Task: estimate the TASK result for Ga3Al2P4Sb (R3m).
Answer: calculated band gap 0.7 eV

Task: estimate the HSE06 result for Zr2CoNiSi2 (C2/m) (uniaxially strained by -0.75% along [100]).
Answer: calculated band gap 0.0 eV

Q: What does LDA give for GeBiSbTe4 (Cm) (biaxially strained by -1.2% in the (100) plane)?
A: The calculated band gap is 0.2 eV.
When unstrained GeBiSbTe4 (trigonal, R-3m) is measured, the band gap is 0.2 eV.

Task: estimate the HSE12 result for NiAs-type PdTe.
Answer: calculated band gap 0.0 eV
In the lab, it shows a band gap of 0 eV (a metal, no gap).

Task: estimate the HSE06 result for MnFe3Ni8 (Fmmm) (+3% shear strain between [001] and [010]).
Answer: calculated band gap 0.0 eV

Task: estimate the HSE06 result for VCu3 (P6_3/mmc) (same cell size and shape as VPd3).
Answer: calculated band gap 0.0 eV

Q: What does B3LYP give for In5Ga3P4As4 (Cm) (biaxially strained by +0.5% in the (010) plane)?
A: The calculated band gap is 1.2 eV.

Task: estimate the GW (G0W0@r2SCAN) result for In2O3 (C2/m).
Answer: calculated band gap 1.6 eV
In the lab, In2O3 (Ia-3) shows a band gap of 2.7 eV.

Task: estimate the HSE06 result for Gd2CN2O2 (P-3m1) (+1.6% biaxial strain in the (0001) plane).
Answer: calculated band gap 4.9 eV

Task: estimate the HSE06 result for Pt4Ni (I4/mmm).
Answer: calculated band gap 0.0 eV

Task: estimate the PBEsol result for Fe6PtPdAg2 (P4mm).
Answer: calculated band gap 0.0 eV

Q: What does HSE06 give for BaNiO2 (P3_121) (up-up-down spin configuration)?
A: The calculated band gap is 2.5 eV.

Task: estimate the HSE06 result for ZnAl2SnN4 (Cm).
Answer: calculated band gap 2.6 eV

Q: What does B3LYP give for Mg2SnCdSe4 (C2/m) (biaxially strained by -1.5% in the (010) plane)?
A: The calculated band gap is 1.3 eV.

Q: What does AM05+U give for Ag2Ni2TeO6 (C2/m)?
A: The calculated band gap is 0.0 eV.

Q: What does PBEsol give for paratellurite (TeO2) (uniaxially strained by -1% along [001])?
A: The calculated band gap is 2.7 eV.
Experimentally, unstrained TeO2 (α, P41212) has an optical gap of 3.75 eV.